Simulation summary

Within MS2, Pd3Ga7 (space group Im-3m, No. 229) (remark: doubtful: it includes the strain energy of another functional's geometry) is found to have a ΔH_f of -0.45 eV per atom.
Ag3Mn3VS8 (space group R-3m, No. 166) was studied in GGA-PBEsol, where its lowest optical phonon frequency at Γ (imaginary shown as negative) equals 32.88 cm-1.
Within PBEsol+D3(BJ), InAl2GaSb3As (space group Pm, No. 6) ((001) plane strained biaxially by -1%) is found to have a calculated VBM–CBM gap of 0.00 eV.
CdZn2Se2Te (space group P3m1, No. 156) was studied in r²SCAN, where its volume per atom equals 26.6 Å³ per atom.
Within r²SCAN, InGeTe2 (space group Imma, No. 74) is found to have a DOS within ~0.4 eV of E_F of 0.347 states/eV per atom and a configurational energy (R-3m ordering taken as zero) of 0.906 meV/atom.
ZrTi2V6 (space group C2/m, No. 12) (under 15 GPa pressure) was studied in DFT-LDA, where its DOS within ~0.2 eV of E_F equals 1.509 states/eV per atom.
Cr2ZrTi2CN4 (space group Imm2, No. 44) was studied in MS-PBEl, where its DOS within ~0.2 eV of E_F equals 0.260 states/eV per atom, its degree of spin polarisation around E_F equals -30.26 % and its maximum spin magnetic moment on a single atom equals 2.533 μB.
Within GGA-PBEsol, PtZnPb2O6 (space group R3, No. 146) (R3-ordered, unlike-pair fraction 74%) is found to have a volume per atom of 15.0 Å³ per atom.
Within rev-vdW-DF2, In3GaTeSe2S (space group Cm, No. 8) (Cm-ordered, unlike-pair fraction 50%) is found to have a ΔH_f of -0.46 eV per atom.
Within GGA-PBEsol, EuNi5 (space group P6/mmm, No. 191) is found to have a DOS within ~0.2 eV of E_F of 2.095 states/eV per atom, a degree of spin polarisation around E_F of 73.72 % and a maximum spin magnetic moment on a single atom of 6.377 μB.
Within r2SCAN+D4, C5H10N10O2 (space group P-1) (remark: doubtful) is found to have an electron effective mass m* of 6.20 m₀.
Within r²SCAN, HfFeRhIn (space group P4/nmm, No. 129) is found to have a DOS within ~0.4 eV of E_F of 0.238 states/eV per atom and a configurational energy (F-43m ordering taken as zero) of -22.09 meV/atom.
Within GGA-PBEsol, Ti2Rh4Ni2B (space group I4/mmm) is found to have a DOS within ~0.2 eV of E_F of 0.643 states/eV per atom, a Hill-averaged shear modulus G_H of 97.14 GPa, an isotropic Young's modulus in the Voigt–Reuss–Hill (VRH) scheme of 257.1 GPa, a C11 of 405.0 GPa, a C12 of 157.5 GPa and a C13 of 178.4 GPa.
Within GGA-PBEsol, Zn3Al2S5Se (space group R3, No. 146) (under biaxial strain of +3% in the (0001) plane, other dimensions fixed) is found to have an orientationally averaged effective hole mass (harmonic average) of 1.304 m₀, a median optical excitation energy of 5.905 eV, an elastic strain energy of 11.57 meV/atom and a mean in-plane normal stress in the tension-positive convention of 3.066 GPa.
HfTiBr6 (space group Fm-3m, No. 225) was studied in GGA-PBEsol (remark: not the ground state), where its C44 equals 12.94 GPa, its maximum spin magnetic moment on a single atom equals 1.202 μB, its polycrystalline Poisson's ratio ν (Hill average) equals 0.263, its longitudinal acoustic velocity (polycrystalline average) equals 3.939 km/s, its S-wave velocity of the polycrystalline material equals 2.233 km/s and its Debye characteristic temperature from elastic data equals 226.6 K.
Co2Cu3Ni3 (space group Pm, No. 6) was studied in HSE (remark: doubtful: the cell isn't fully relaxed), where its calculated VBM–CBM gap equals 0.00 eV.
full-Heusler Co2FeSi (shear strain of +5.4% between the [001] and [110] directions) was studied in optPBE-vdW, where its magnetization M equals 1.32 Bohr magnetons per atom. Experimentally, unstrained Co2FeSi (L2_1 Heusler, Fm-3m) has a saturation moment per atom of 1.492 μB (5 K, SQUID magnetometry).
LuNi2Al3 (space group P6/mmm, No. 191) was studied in GGA-PBE, where its magnetization M equals 0.00 Bohr magnetons per atom.
Within GLLB-SC, GeClBr (space group C2/m, No. 12) (under 6 GPa pressure) is found to have an orientationally averaged effective hole mass (harmonic average) of 0.860 m₀.
Within r²SCAN, BeHg3TeSe3 (space group Cm) (remark: doubtful: the gap is so narrow that the bands may be crossed or inverted) is found to have a calculated minimum vertical band gap of 0.093 eV.
Within GGA-PBEsol, ZrV2CrC4 (space group R3m, No. 160) is found to have a magnetization M of 0.13 Bohr magnetons per atom.
Within GGA-PBEsol, YbFeIn5 (space group P4/mmm, No. 123) (remark: not the ground state) is found to have a volume per atom of 21.8 Å³ per atom.
MnPd2PtNi4 (space group P4/mmm, No. 123) was studied in rMS-RPBEl, where its calculated VBM–CBM gap equals 0.00 eV.
TmAgTe2 (space group R-3m, No. 166) was studied in HSE, where its magnetization M equals 0.41 Bohr magnetons per atom.
Li8In (space group I4/mmm, No. 139) was studied in GGA-PBEsol, where its ΔH_f equals -0.12 eV per atom.
Within PET-OMAD-S+D3(BJ) (machine-learned potential), GaSCl (space group Amm2, No. 38) ((001) plane strained biaxially by -0.75%) (remark: doubtful: it relaxed to a cell whose proportions differ from the given one's by over 8%) is found to have a volume per atom of 23.1 Å³ per atom.
Within HSE, CaAl2Te4 (space group I422, No. 97) ((110) plane strained biaxially by +2%) is found to have a strain component in the direction normal to (110) of -1.134 %.
RbAgSiCl6 (space group P312, No. 149) (under 2 GPa pressure) was studied in DD-r2SCANH, where its calculated VBM–CBM gap equals 6.03 eV.
Mo3NbSe8 (space group P-6m2, No. 187) was studied in AM05+SOC, where its DOS within ~0.4 eV of E_F equals 0.241 states/eV per atom.
Within SevenNet-0 (machine-learned potential), FeIr4Ni2Pd (space group Pm, No. 6) is found to have a bulk elastic modulus of 266 GPa.
Within HSE, KRbU2O6 (space group Fm-3m, No. 225) (under uniaxial strain of +2% in the [111] direction) is found to have a magnetization M of 0.20 Bohr magnetons per atom.
Within HSE, NiPd2Sn4 (space group Cm, No. 8) (remark: doubtful: it includes the strain energy of another functional's geometry) is found to have a ΔH_f of -0.45 eV per atom.